According to r2SCAN+rVV10, the (210) surface of B1 IK has a surface energy of 0.24 J/m². Experimentally, IK (Fm-3m) has a surface energy of 0.139 J/m² ((001) face, extrapolated to 0 K, cleavage or contact angle).
At the r2SCANh level, Ca4O10Sn3 [No. 64] shows a net moment of 0.00 μB per atom.
According to r2SCAN, the (0001) surface of Ge2V [No. 180] has a surface energy of 1.42 J/m².
At the PET-MAD corrected by r2SCAN, by classical dynamics level, BeLiN [No. 14] (element: Li, temperature: 900, vacancies: 2) shows a log10 of Li's tracer diffusion coefficient (or its upper limit) at 900 K with 2% of its sites empty, in dynamics under a potential corrected by DFT of -7.00 cm²/s, a log10 of Li's ionic conductivity (or its upper limit) at 900 K with 2% of its sites empty, in dynamics under a potential corrected by DFT of -1.70 S/cm and an activation energy of Li's diffusion with 2% of its sites empty, in dynamics under a potential corrected by DFT of 0.57 eV.
According to r2SCAN, Al9BO19Si2 [No. 8] has a net moment of 0.00 μB per atom.
According to HSE06, LiCaPaF8 [I-4] has a computed band gap of 6.50 eV.
At the HSE06 level, AsSbSe2Te [No. 160] shows a computed band gap of 0.48 eV.
According to PBEsol, BaLu2Te4 [Pnma] has a volume of 33.0 Å³ per atom. Experimentally, it has a volume of 33.78 Å³/atom (293 K, diffraction).
At the HSE06 level, Cs2KAsBr6 [Fm-3m] shows a computed least direct gap of 3.67 eV.
At the r2SCAN level, the (110) surface of Mg2VO4 [I41/amd] shows a surface energy of 1.00 J/m².
According to r2SCAN, the (2-1-13) surface of AlCo4Ge3 [No. 146] has a surface energy of 1.53 J/m².
At the r2SCAN level, Ca3LiO6Ru [No. 167] shows a largest atomic moment of 1.54 μB, a magnetisation of 0.00 T and a lead of parallel spins over the best other order of -38 meV per magnetic atom.
At the r2SCAN level, the (10-10) surface of beta-Si2Th shows a surface energy of 0.98 J/m².
At the r2SCAN level, RhAg8 [I4/mmm] shows a net moment of 0.00 μB per atom.
At the r2SCAN+U level, CrAsO4 [Pnma] shows a density of 4.70 g/cm³ and an energy above competing phases of 19 meV/atom.
At the derived from G0W0 with the Bethe-Salpeter equation (from r2SCAN) and from G₀W₀@r2SCAN level, AuGaI4 [P2/c] shows a ratio of the lowest singlet exciton's binding energy to G0W0's least direct gap of 12.3 %.
According to r2SCAN+U, Cd2OS [No. 33] has a bulk modulus of 80 GPa.
At the AMSET (on r2SCAN's bands) level, Ga2GeSe [No. 122] shows a mobility of electrons in the cell of 3236.4 cm²/(V s) and a mobility of holes in the cell of 98.7 cm²/(V s).
According to r2SCAN, the (110) surface of Cs3SiF7 [P4/mbm] has a surface energy of 0.23 J/m².
At the HSE06 level, CdMg2Se3 [No. 9] shows a computed least direct gap of 2.85 eV.
According to r2SCAN+rVV10, Sb4Se3SI4 [Pm] has a shear modulus of 11 GPa and a Young's modulus of 28 GPa.
At the r2SCAN level, half-Heusler MgCuSb [F-43m] shows a shear modulus of 44 GPa and a Young's modulus of 110 GPa.
According to r2SCAN, the (001) surface of Na2O7Si2Zn2 [No. 20] has a surface energy of 0.70 J/m².
At the HSE06 level, Ga2Se4Sr [No. 66] shows a computed band gap of 2.81 eV.